Computed values

Task: estimate the MACE-MPA-0 (machine-learned potential) result for cubic Gd2O3.
Answer: E_f -3.64 eV/atom
When Gd2O3 (Ia-3) is measured, the formation enthalpy is -1818 kJ/mol, or -3.7685 eV/atom.

Task: estimate the MACE-MPA-0 (machine-learned potential) result for Pr2O3 (space group No. 164).
Answer: E_f -3.46 eV/atom
In the lab, it shows a formation enthalpy of -1810 kJ/mol (powder, 298 K, solution calorimetry).

Task: estimate the LDA result for CoNiSi (space group F-43m) (remark: doubtful).
Answer: E_f -0.12 eV/atom

Q: What does PET-MAD-S 1.6 (machine-learned potential) give for Ti2Nb3N5 (space group C2/m)?
A: The E_f is -1.50 eV/atom.

Q: What does PBE give for CrB-type CaSi (space group No. 63)?
A: The E_f is -0.54 eV/atom.
In the lab, CaSi (Cmcm) shows a formation enthalpy of -99.21 kJ/mol (powder, 298 K, Knudsen effusion mass spectrometry and microbalance).

Q: What does PBE give for LiAgF2 (space group Pmn21)?
A: The E_f is -1.94 eV/atom.

Task: estimate the rVV10 result for Ti3SSe5 (space group No. 156) (remark: doubtful: it includes the strain energy of another functional's geometry).
Answer: E_f -1.14 eV/atom

Q: What does MACE-MPA-0 (machine-learned potential) give for LuTlSSe (space group No. 160)?
A: The E_f is -1.43 eV/atom.

Q: What does PBE give for TiHfCN (space group No. 160) (remark: doubtful: it includes the strain energy of another functional's geometry)?
A: The E_f is -1.47 eV/atom.

Task: estimate the RPBE result for ordered Sn1.5Ge0.5SiN4 (space group No. 6) (remark: doubtful: it includes the strain energy of another functional's geometry).
Answer: E_f 0.17 eV/atom

Task: estimate the MACE-MPA-0 (machine-learned potential) result for CaOsO3 (space group No. 140).
Answer: E_f -1.84 eV/atom

Task: estimate the PBE result for BiSbTe3 (space group C2).
Answer: E_f -0.07 eV/atom